DFT results

1. Sn₃CGe₂ (space group P3m1), (11-20)-oriented surface, 4.1 Å film: PBEsol theoretical Eg 0.4 eV
2. ordered Zr₂Ta₀.₅Nb₀.₅WC₄ (space group P-1): LDA theoretical Eg 0.0 eV
3. ordered SnSe₀.₅Te₀.₅ (space group R-3m), (11-20)-oriented surface, 8.7 Å film: HSEsol theoretical Eg 0.9 eV
4. rhombohedral lithium niobate (space group R3c): HSE06@PBE theoretical Eg 5.5 eV; vs experiment: optical gap = 3.85 eV (single crystal, congruent composition, absorption edge at 322 nm)
5. Si₂CO₆ (space group C222): GW (G0W0@PBEsol) theoretical Eg 8.9 eV
6. NaCl-type ytterbium telluride, (001)-oriented surface, 6.2 Å film: HSE03 (remark: 4f levels left out) theoretical Eg 2.5 eV; vs experiment: bulk YbTe (rock salt, Fm-3m): band gap = 1.8 eV
7. Na (sodium) (space group Fm-3m): r2SCAN+SOC theoretical Eg 0.0 eV; vs experiment: Na (bcc, Im-3m): band gap = 0 eV (a metal, no gap)
8. PbMgSSe (space group R3m), (11-20) surface, 6.0 Å film: HSE06@PBE theoretical Eg 1.5 eV
9. cuprite cuprous oxide, (111)-oriented surface, 4.9 Å film: HSEsol theoretical Eg 2.0 eV; vs experiment: bulk Cu2O (cuprite, Pn-3m): band gap = 2.17 eV
10. TiSe (titanium monoselenide) (space group P6₃/mmc), (10-10)-oriented surface, 5.8 Å film: rev-vdW-DF2 theoretical Eg 0.0 eV
11. wurtzite MgTe (space group P63mc), (10-10) surface, 15.8 Å film: r2SCAN theoretical Eg 3.1 eV; vs experiment: bulk MgTe (β, wurtzite, P63mc): band gap = 3.49 eV (direct)
12. CsTaTe3 (space group P63/mmc), (10-10) surface, 13.8 Å film: r2SCAN theoretical Eg 0.0 eV
13. chromium iron cobalt silicide CrFeCoSi (space group F-43m), (110)-oriented surface, 8.0 Å film: PBE (remark: doubtful) theoretical Eg 0.0 eV
14. ordered In₀.₅Ga₀.₅N (space group Pmc2₁), (010)-oriented surface, 17.7 Å film: HSE06@PBE theoretical Eg 1.3 eV; vs experiment: In0.5Ga0.5N (alloy, wurtzite, P63mc): band gap = 1.75 eV (film, 295 K, optical absorption)
15. Y₄As₂Se₃ (space group P-6m2): TPSS theoretical Eg 0.0 eV
16. tin silicide SnSi₅ (space group Imm2), (010)-oriented surface, 17.8 Å film, hydrogen-capped: HSE06@PBE theoretical Eg 1.1 eV
17. PtNiSi2 (space group Pmc21), (010) surface, 17.6 Å film: rVV10 theoretical Eg 0.0 eV
18. Co2NiSi6 (space group Immm): LDA theoretical Eg 0.0 eV
19. ordered Ge₀.₅Si₀.₅O₂ (space group I4₁md): TPSS theoretical Eg 3.4 eV
20. AlSb (aluminum antimonide) (space group F-43m), (110)-oriented surface, 19.6 Å film: r2SCAN theoretical Eg 0.8 eV; vs experiment: bulk AlSb (zincblende, F-43m): band gap = 1.6 eV (0 K)
21. scandium gallium arsenide ScGaAs₂ (space group P3m1): PBEsol theoretical Eg 0.9 eV
22. Ru₂P (diruthenium phosphide) (space group Fm-3m), (111)-oriented surface, 15.8 Å film: PBEsol theoretical Eg 0.0 eV
23. ordered YSc₁.₅In₀.₅N₃ (space group Cm): PBE theoretical Eg 0.6 eV
24. TiO₂ (titanium dioxide) (space group P4₂/nmc): HSE06 theoretical Eg 4.0 eV; vs experiment: TiO2 (phase not stated): band gap = 3.0 eV (298 K)